DFT results

With r2SCAN, we obtain for HfZr2N (space group C222_1) a volume of 18.0 Å³/atom.
With r2SCAN, we obtain for A15 Mo3Ir a volume of 15.3 Å³/atom.
With PBE0, we obtain for TlBiF4 (space group P2_1/m) a volume of 16.9 Å³/atom.
Calculations on Sr3GaN3 (space group P6_3/m) with r2SCAN+rVV10 yield a volume of 18.9 Å³/atom. As measured, Sr3GaN3 (P63/m) has a volume of 19.25 Å³/atom (235 K, diffraction).